Simulation summary

With MS2, we obtain for spinel CuRh2S4 a V/N of 16.9 Å3/atom. Experiment gives it a volume of 16.76 Å³/atom (diffraction). Calculations on L12 ScPt3 (Pm-3m) with r2SCAN+rVV10 yield a V/N of 15.6 Å3/atom. Experiment gives ScPt3 (Pm-3m) a volume of 15.45 Å³/atom (diffraction). Calculations on K2Au2SnS4 (P-1) with vdW-DF-cx yield a V/N of 26.6 Å3/atom. In the lab, it shows a volume of 26.85 Å³/atom (diffraction). With RPBE, we obtain for Hf5Sn3 (P63/mcm) a formation enthalpy of -0.34 eV per atom. Calculations on tetragonal Ru2Ge3 with LDA yield an a-axis lattice constant of 5.671 angstrom and a cell parameter along the c axis of 9.172 angstrom. Experimentally, it has a = 5.709 Å (tetragonal Ru2Si3 type, x-ray diffraction). Calculations on CdCl2-type nickel diiodide with RPBE yield a V/N of 40.0 Å3/atom. With PBE, we obtain for tetragonal CsPb2Br5 (I4/mcm) a V/N of 37.2 Å3/atom. With HSE06, we obtain for NdFeO3 (neodymium ferrite) (Pnma) (remark: 4f levels left out) a calculated energy gap of 3.63 eV. Measurements on it find an optical gap of 2.06 eV (orthorhombic).